Computed values

Pt2Co5Ni3 in P3m1, at 10 GPa by DFT-PBEsol → ΔV/V_0 -3.749 %
C₃H₆N₈O in P2₁/c, #14, 2 GPa by HSE06+D3(BJ) → calculated band gap 4.22 eV
Ni₄VSi₃ in Cmm2, #35 by DFT-r2SCAN → formation energy per atom -0.31 eV atom⁻¹
MgZn₃O₄ in Pm, #6, uniaxial strain ∥ [001]: -0.75% by DFT-PBEsol → calculated E_g (direct) 1.232 eV [experiment: MgZn3O4 (alloy, P63mc): band gap 3.83 eV (film, optical absorption)]
Na2YBiTe4 in P2/m by DFT-HSE06 → calculated E_g (direct) 2.109 eV, hole effective mass m_h* harmonically averaged over directions 0.366 m₀
AuCu₂Sn₄ in C2/m, #12 by DFT-HSE06 → average volume per atom 21.1 Å³ per atom
indium orthotantalate in Cmcm, #63 by mBEEF → average volume per atom 15.0 Å³ per atom [experiment: InTaO4 (P2/c): volume 11.98 Å³/atom (diffraction)]
WTi2S2Se2Te2 in P3m1 by r2SCAN+rVV10 → formation energy per atom -0.85 eV atom⁻¹
CaZn5Se2Te4 in P3m1 by PET-OMat-S (machine-learned potential) → average volume per atom 29.5 Å³ per atom
α-cristobalite silicon(IV) oxide by HSE06@PBE → calculated band gap 7.41 eV [experiment: SiO2 (phase not stated): band gap 8.8 eV (approximate value)]
Ti₄MoRu₃ in P4/mmm, #123 by DFT-PBEsol → average volume per atom 14.4 Å³ per atom
Ni3In2Te2 in C2/m, +1.5% biaxial strain in the (100) plane, other dimensions held by vdW-DF-C09 → calculated band gap 0.00 eV